Computed values

WSb2O6 in Pc | r²SCAN | volume per atom: 14.3 A^3/atom [measured: WSb2O6 (P-1): volume = 14.04 Å³/atom (295 K, diffraction)]
orthorhombic GaHf2TaO8 in Imm2 | r²SCAN | volume per atom: 11.7 A^3/atom
orthorhombic Cd3B4O9 in Cmm2 | HSE06 | volume per atom: 9.2 A^3/atom
tetragonal TaNi4IrBi2 in P4/mmm | r²SCAN | volume per atom: 19.6 A^3/atom